## PbCu$_{16}$Cd$_7$Si$_8$S$_{32}$ (Cm, No. 8)
HSE06 hybrid DFT results
volume per atom: 19.7 Å3/atom

## rhombohedral aluminum carbide
revTPSS results
volume per atom: 11.5 Å3/atom
experiment: volume = 11.42 Å³/atom (diffraction)

## La$_3$AgSn$_3$ (C2/m, No. 12)
r2SCAN meta-GGA results
volume per atom: 29.8 Å3/atom

## NdSc$_3$Hf$_4$O$_{14}$ (R-3m, No. 166)
r2SCAN meta-GGA results
volume per atom: 12.4 Å3/atom

## La$_2$GaSe (Cmcm, No. 63)
r2SCAN meta-GGA results
volume per atom: 28.7 Å3/atom

## MgTi$_2$O$_4$ (Cmcm, No. 63), no spin
r2SCAN meta-GGA results
volume per atom: 9.8 Å3/atom

## ZrZnGa$_2$ (P4/mmm, No. 123)
r2SCAN meta-GGA results
volume per atom: 16.5 Å3/atom

## Ag8RhV7F48 (R-3)
r2SCAN meta-GGA results
volume per atom: 13.9 Å3/atom

## Bi$_3$InNb$_{12}$O$_{36}$ (Cm, No. 8)
r2SCANh results
volume per atom: 12.6 Å3/atom

## AsTeSe$_4$ (C2/m, No. 12)
r2SCAN+D3 results
volume per atom: 24.9 Å3/atom

## Sr$_2$InGe (P2$_1$/m, No. 11)
r2SCAN meta-GGA results
volume per atom: 32.6 Å3/atom

## α-tellurium dioxide (P4$_1$2$_1$2, No. 92)
HSE06 hybrid DFT results
volume per atom: 15.4 Å3/atom
experiment: volume = 14.66 Å³/atom (diffraction)

## Sr$_7$Cu$_8$ZnO$_{16}$ (Cm, No. 8)
r2SCAN+U results
volume per atom: 13.0 Å3/atom

## Y2Ir2Ga (Immm)
r2SCAN meta-GGA results
volume per atom: 20.1 Å3/atom

## Li$_2$MnN$_2$ (P-3m1, No. 164)
r2SCANh results
volume per atom: 8.2 Å3/atom

## WNi2 (Immm)
r2SCAN meta-GGA results
volume per atom: 12.1 Å3/atom

## Nb7B6C3 (Cmmm)
r2SCAN meta-GGA results
volume per atom: 10.6 Å3/atom
experiment: volume = 10.53 Å³/atom (diffraction)

## Be$_8$SnSi$_8$Sb$_{15}$ (C2, No. 5)
HSEsol results
volume per atom: 23.8 Å3/atom

## Ti$_{12}$Ga$_3$Ge (Pmmm, No. 47)
r2SCAN meta-GGA results
volume per atom: 16.2 Å3/atom

## Ga$_2$AlAsTe$_3$ (P1, No. 1)
r2SCAN meta-GGA results
volume per atom: 29.1 Å3/atom

## SrMg$_6$Sn$_2$ (P4/mmm, No. 123)
r2SCAN meta-GGA results
volume per atom: 25.8 Å3/atom

## BaNiF$_6$ (barium hexafluoronickelate(IV)) (R-3m, No. 166)
r2SCAN+U results
volume per atom: 13.5 Å3/atom

## Cs$_8$Au$_8$CrI$_{15}$Br$_8$ (P1, No. 1)
r2SCAN+rVV10 results
volume per atom: 38.2 Å3/atom

## Pd2Au (I4/mmm)
r2SCAN meta-GGA results
volume per atom: 15.8 Å3/atom

## Fe$_5$Ga$_2$Si (I4/mmm, No. 139)
r2SCAN meta-GGA results
volume per atom: 12.2 Å3/atom

## USn2 (Cmmm)
r2SCAN meta-GGA results
volume per atom: 26.5 Å3/atom

## Sc$_2$SnO$_5$ (C2/c, No. 15)
HSE06 hybrid DFT results
volume per atom: 13.3 Å3/atom

## La$_6$CoO$_{12}$ (R-3, No. 148)
r2SCAN+rVV10 results
volume per atom: 15.5 Å3/atom

## V$_2$AuC (P6$_3$/mmc, No. 194)
r2SCAN meta-GGA results
volume per atom: 12.4 Å3/atom

## Ti3Ni4Sb4 (I-42m)
r2SCAN meta-GGA results
volume per atom: 18.2 Å3/atom

## Cu$_7$Ag (Pmmm, No. 47)
r2SCAN meta-GGA results
volume per atom: 12.2 Å3/atom

## Ag$_2$CuGeSe$_4$ (I-42m, No. 121)
r2SCAN+rVV10 results
volume per atom: 23.5 Å3/atom